Computed values

Q: What does r²SCAN+rVV10 give for Mg4Te3Se in P-4m2?
A: The bulk modulus is 41 GPa.

Q: What does r²SCAN+rVV10 give for Po2Te3 in R-3m?
A: The bulk modulus is 52 GPa.

Task: estimate the r2SCAN meta-GGA result for Sc2Hf3N4 in P-3m1.
Answer: bulk modulus 213 GPa

Q: What does r²SCAN+rVV10 give for cation-ordered rock salt Li3NbO4?
A: The bulk modulus is 108 GPa.

Q: What does r2SCAN meta-GGA give for Li6BeO4 in P63mc?
A: The bulk modulus is 98 GPa.

Q: What does r2SCAN meta-GGA give for CaMnB4 in P4/mmm?
A: The bulk modulus is 153 GPa.

Q: What does r2SCAN meta-GGA give for HfTiMoC3 in R-3m?
A: The bulk modulus is 283 GPa.

Q: What does r2SCAN meta-GGA give for BaLa2NbN4F in I4/mcm?
A: The bulk modulus is 119 GPa.

Task: estimate the r²SCAN+rVV10 result for Hf3Sn5S12 in R-3m.
Answer: bulk modulus 41 GPa

Q: What does r²SCAN+rVV10 give for ZnIn2SnP4 in I-42m?
A: The bulk modulus is 73 GPa.

Q: What does r2SCAN meta-GGA give for CrRu5B12 in P-62m?
A: The bulk modulus is 311 GPa.

Q: What does r2SCAN meta-GGA give for MoB2 in R-3m?
A: The bulk modulus is 313 GPa.
Experimentally, MoB2 (P6/mmm) has a bulk modulus of 317 GPa (powder, synchrotron XRD in a diamond anvil cell to 32.1 GPa).

Q: What does r2SCAN meta-GGA give for Cs6K4Pd3Pt2C10 in C2/m?
A: The bulk modulus is 36 GPa.

Q: What does r2SCAN meta-GGA give for VFe3 in Fm-3m?
A: The bulk modulus is 154 GPa.

Q: What does GGA-PBEsol give for Y4AuN3 in R-3m?
A: The bulk modulus is 132 GPa.

Task: estimate the r2SCAN meta-GGA result for FeRuP8 in C2.
Answer: bulk modulus 149 GPa

Task: estimate the r²SCAN+rVV10 result for TlBi2 in P6/mmm.
Answer: bulk modulus 48 GPa

Task: estimate the r²SCAN+U result for CuMoO4 in C2/m.
Answer: bulk modulus 76 GPa
In experiments on CuMoO4 (α, P-1), the bulk modulus is 67 GPa (powder, second-order Birch-Murnaghan fit, B0' fixed at 4, high-pressure XRD).

Task: estimate the GGA-PBEsol result for La3GaO6 in R-3.
Answer: bulk modulus 124 GPa

Task: estimate the r²SCAN+rVV10 result for SrPbS2 in P4/mmm.
Answer: bulk modulus 57 GPa

Q: What does r²SCAN+rVV10 give for NaBeP in P4/nmm?
A: The bulk modulus is 57 GPa.

Task: estimate the r²SCAN+U result for TlCuO in P21/c.
Answer: bulk modulus 26 GPa

Q: What does r²SCAN+rVV10 give for RuAsTe in P21/c?
A: The bulk modulus is 136 GPa.

Q: What does r2SCAN meta-GGA give for delafossite AuAlO2 in R-3m?
A: The bulk modulus is 195 GPa.

Q: What does r2SCAN meta-GGA give for Re8OsPt in P-3m1?
A: The bulk modulus is 376 GPa.

Q: What does r²SCAN+rVV10 give for Hg4As3P5 in P1?
A: The bulk modulus is 32 GPa.

Task: estimate the r2SCAN meta-GGA result for La3IrO in Pnma.
Answer: bulk modulus 76 GPa

Q: What does r²SCAN+rVV10 give for Ag3AuIn2Ga2Te8 in P2?
A: The bulk modulus is 49 GPa.

Q: What does r²SCAN+U give for Cs3NiO3 in P-1?
A: The bulk modulus is 23 GPa.

Task: estimate the r2SCAN meta-GGA result for LiPd2Ga in I4/mmm.
Answer: bulk modulus 132 GPa

Q: What does r2SCAN meta-GGA give for PbLaCoRuO6 in Pc?
A: The bulk modulus is 158 GPa.

Task: estimate the r²SCAN+rVV10 result for Sc2HfSe6 in P-31m.
Answer: bulk modulus 36 GPa